{"formula": "TaNbBi2", "sg": "Imm2", "xc": "DFT-PBE", "volume [Å³ per atom]": 23.2}
{"formula": "TaWS4", "sg": "P-6m2", "case": "arsenic replacing sulfur (next to 3 Ta), 1 out of 16", "xc": "optB88-vdW", "density of states within about 0.4 eV of the Fermi level [states/eV per atom]": 0.368}
{"formula": "α-platinum dioxide", "sg": "P-3m1", "case": "two-dimensional (2D) nanosheet, 4L", "measured": "PtO2 (P-3m1): band gap 1.3 eV (film, optical)", "xc": "DFT-r2SCAN", "calculated band gap [eV]": 1.69}
{"formula": "Cd3Hg3Se2STe3", "sg": "Cm", "xc": "DFT-PBEsol", "volume [Å³ per atom]": 30.8}
{"formula": "ZrSiC2", "sg": "R3m", "xc": "DFT-r2SCAN", "lattice constant a [Å]": 3.309, "lattice constant c [Å]": 16.90}
{"formula": "CSi3", "sg": "Fmm2", "case": "(100) surface, d_slab = 5.1 Å", "xc": "DFT-PBE", "work function [eV]": 4.84}
{"formula": "Ni3In2Sb2", "sg": "C2/m", "case": "(001) surface, d_slab = 10.3 Å", "xc": "DFT-PBE", "calculated band gap [eV]": 0.00}
{"formula": "osbornite (titanium nitride)", "case": "(001) surface, d_slab = 8.5 Å", "measured": "TiN (Fm-3m): work function 3.74 eV (approximate value)", "xc": "DFT-PBE", "work function [eV]": 2.81}
{"formula": "alpha-SnO", "sg": "P4/nmm", "case": "sheet, 4 layers", "measured": "bulk SnO (P4/nmm): smallest direct gap 2.5 eV", "xc": "DFT (LDA)", "calculated smallest direct gap [eV]": 1.591}
{"formula": "TiPtSi2", "sg": "Pmc2_1", "xc": "DFT-PBE", "volume [Å³ per atom]": 15.0}
{"formula": "portlandite (CaH2O2)", "case": "two-dimensional (2D) nanosheet, 1 ML", "xc": "PBE+D3(BJ)", "hole mass (harmonic mean over directions) [m_e]": 1.312}
{"formula": "K2PtC2", "case": "(11-20)-oriented film, thickness: approx. 10 Å, indexing: ordered cell, substitution: Cs for outermost K", "xc": "DFT (LDA)", "ionization energy [eV]": 2.25}
{"formula": "Ti (titanium)", "case": "(0001)-oriented film, thickness: approx. 9 Å", "xc": "DFT-r2SCAN", "work function [eV]": 4.55}
{"formula": "AgAl", "sg": "R-3m", "case": "(11-20) surface, d_slab = 8.8 Å", "xc": "DFT-PBEsol", "surface energy [J/m²]": 1.07}
{"formula": "chalcopyrite zinc germanium arsenide", "case": "(110) surface, d_slab = 4.0 Å", "xc": "MACE-MPA-0 (machine-learned potential)", "surface energy [J/m²]": 0.50}
{"formula": "MgHfRe2Fe2", "sg": "Pm", "case": "neutral iron vacancy (site 1 of 3), 36-atom supercell", "xc": "DFT-PBEsol", "mean outward shift of the defect site's first shell of neighbours [Å]": -0.033, "largest shift of a host atom [Å]": 0.078}